1. Cs$_{2}$LiLuCl$_{6}$ [R$\bar{3}$m, no. 166], +1.2% [11$\bar{2}$0] uniaxial strain: DFT-PBE hole conductivity effective mass (directional harmonic mean) 1.605 m_e
2. MnAu [C2/m, no. 12], biaxially strained by -0.5% in the (100) plane: DFT-PBEsol near-Fermi-level density of states (DOS, window half-width ≈ 0.4 eV) 0.770 states/eV per atom, maximum local spin moment 3.450 μ_B; vs measured: unstrained MnAu (phase not stated): ordered moment = 4.6 μB (for Mn, neutron diffraction)
3. Hf$_{2}$Si$_{2}$CGe$_{3}$ [Amm2, no. 38]: PET-OMat-S (machine-learned potential) (remark: without LO-TO splitting) highest phonon wavenumber at q = 0 (without LO–TO splitting) 755 1/cm
4. Ag$_{2}$CuIn$_{3}$Sn$_{2}$ [Pm, no. 6]: DFT-PBEsol near-Fermi-level density of states (DOS, window half-width ≈ 0.2 eV) 0.406 states/eV per atom
5. Ti3Ni3Ga2B [Amm2], +2% biaxial strain in the (001) plane, other dimensions held: SevenNet-l3i5 (machine-learned potential) (remark: doubtful: it relaxed to a cell whose proportions differ from the given one's by over 8%) strain energy per atom 9.451 meV atom⁻¹, average in-plane normal stress (+ tensile, − compressive) 5.551 GPa
6. ThIr2 [Fd-3m]: SevenNet-0 (machine-learned potential) longitudinal sound speed in the polycrystalline material 3.681 km/s, aggregate shear-wave velocity V$_{S}$ 1.246 km/s, θ$_{D}$ from elastic constants 157.7 K; vs measured: Debye temperature = 230 K (calorimetric, T³ term of the low-temperature heat capacity)
7. V$_{4}$Co$_{4}$N [Imm2, no. 44], -3% [010] uniaxial strain: PET-OMat-S (machine-learned potential) V/N 11.1 Å^3/atom
8. TiNiAl$_{2}$ [P3m1, no. 156]: EAM (force field) (remark: without LO-TO splitting) highest phonon wavenumber at q = 0 (without LO–TO splitting) 293 1/cm
9. NaNbO3 [R3m]: PET-OMAD-S (machine-learned potential) (remark: doubtful: the cell is unstable against strain in DFT) C$_{11}$ 232.0 GPa, C$_{12}$ 112.8 GPa, C$_{13}$ 97.39 GPa, C$_{33}$ 214.1 GPa, C$_{44}$ 1.99 GPa
10. LiAlTi$_{2}$O$_{6}$ [Pmm2, no. 25]: hybrid DFT (HSE06) computed E$_{gap}$ 4.64 eV
11. nickel disilicide [Fm$\bar{3}$m, no. 225], -2.4% [001] uniaxial strain: DFT-PBE volumetric mass density 4.750 g/cm³, average nearest-neighbor distance 2.354 Å, smallest first-neighbour distance of nickel 2.354 Å, largest Ni–ligand distance in the first coordination shell 2.354 Å, average transverse strain 1.012 %; vs measured: unstrained NiSi2 (cubic, Fm-3m): density = 4.83 g/cm³ (298 K)
12. HfSSe [P$\bar{3}$m1, no. 164]: optB88-vdW modulus of rigidity (Hill average) 24.65 GPa, isotropic Young's modulus in the Voigt–Reuss–Hill (VRH) scheme 60.50 GPa, C$_{11}$ 130.3 GPa, C$_{12}$ 26.06 GPa, C$_{13}$ 9.78 GPa
13. Sn3C2Ge [P3m1]: PET-OMat-S (machine-learned potential) incompressibility 74 GPa
14. ordered GaP$_{0.6}$As$_{0.4}$ [R3m, no. 160], -3% [1$\bar{1}$00] uniaxial strain: PET-OMat-S (machine-learned potential) strain energy per atom 7.057 meV atom⁻¹, uniaxial stress (tension positive) -3.439 GPa
15. ordered In$_{0.75}$Ga$_{0.25}$N [P$\bar{4}$3m, no. 215], biaxially strained by +1.2% in the (110) plane: DFT-PBEsol strain energy per atom 3.301 meV atom⁻¹, average in-plane normal stress (+ tensile, − compressive) 3.211 GPa
16. wurtzite InN [P63mc]: HSE03 computed E$_{gap}$ 0.54 eV; vs measured: band gap = 0.7 eV (approximate)
17. LaYAl$_{2}$O$_{6}$ [R32, no. 155]: DFT (LDA) lattice constant a 5.268 Å, lattice parameter c 12.74 Å, volumetric mass density 6.144 g/cm³, average nearest-neighbor distance 1.968 Å
18. InB$_{2}$N$_{3}$ [Cmc2$_{1}$, no. 36], biaxially strained by -1.5% in the (100) plane: DFT-PBEsol lowest ω$_{opt}$(Γ) (< 0 if imaginary) 82.92 1/cm
19. 4H-tin diselenide, (0001) biaxial strain, ε$_{∥}$ = -4.5%, ε$_{⊥}$ = 0: MACE-MPA-0+D3(BJ) (machine-learned potential) strain energy per atom 44.42 meV atom⁻¹, average in-plane normal stress (+ tensile, − compressive) -6.785 GPa
20. ordered Sn$_{0.25}$Si$_{0.25}$Ge$_{0.5}$ [P$\bar{4}$m2, no. 115], -2% [100] uniaxial strain: GFN1-xTB (tight binding) lowest ω$_{opt}$(Γ) (< 0 if imaginary) 46.56 1/cm
21. LaAl$_{2}$BiO$_{6}$ [R32, no. 155], constrained to the LaRu$_{2}$BiO$_{6}$ lattice: DFT-PBEsol average nearest-neighbor distance 2.095 Å, Al-site bond length averaged over the 6 nearest neighbours 1.997 Å
22. Ti₂SSeTe₂ [#156], at the lattice parameters of Hf₂SSeTe₂: PBE+D3(BJ) (remark: doubtful: the result may have an error that comes from the set-up or the analysis) mean distance between the Ti site and its first-shell neighbors 2.610 Å
23. GaAlNAs [P3m1, no. 156]: DFT (LDA) V/N 15.8 Å^3/atom
24. molybdenum disulphide, two-dimensional structure: hybrid DFT (HSE06) computed E$_{gap}$ 2.32 eV
25. Ta$_{3}$Ga$_{2}$ [P4/mbm, no. 127], biaxially strained by +2% in the (110) plane: DFT-PBE V/N 17.2 Å^3/atom
26. ordered BaZr$_{0.5}$Ti$_{0.5}$O$_{3}$ [Amm2, no. 38], biaxially strained by +1% in the (001) plane: DFT-PBEsol V/N 14.1 Å^3/atom
27. ZrTiGe4O12 [C2]: DFT-PBE lattice constant a 10.33 Å, b-axis length 9.200 Å, lattice parameter c 5.689 Å, volumetric mass density 4.059 g/cm³, average nearest-neighbor distance 1.792 Å, β (conventional cell) 109.8 °
28. Ba2SnPbO6 [Fm-3m]: MACE-MPA-0+D3(BJ) (machine-learned potential) modulus of rigidity (Hill average) 70.93 GPa, isotropic Young's modulus in the Voigt–Reuss–Hill (VRH) scheme 179.9 GPa, C$_{11}$ 242.9 GPa, C$_{12}$ 72.32 GPa, C$_{44}$ 62.69 GPa, VRH Poisson's ratio 0.268
29. ordered Hf$_{0.5}$Zr$_{0.5}$NbO$_{4}$ [Pmm2, no. 25], biaxially strained by -1% in the (001) plane: PW91 strain energy per atom 3.610 meV atom⁻¹, average in-plane normal stress (+ tensile, − compressive) -5.413 GPa
30. AuCu2Sn [Ama2]: DFT-PBEsol near-Fermi-level density of states (DOS, window half-width ≈ 0.2 eV) 0.261 states/eV per atom
31. GaInSb2 [P3m1], -1% biaxial strain in the (0001) plane: PET-OMat-S (machine-learned potential) V/N 32.9 Å^3/atom
32. YCuV3O8 [P3m1]: PBE+U V/N 11.8 Å^3/atom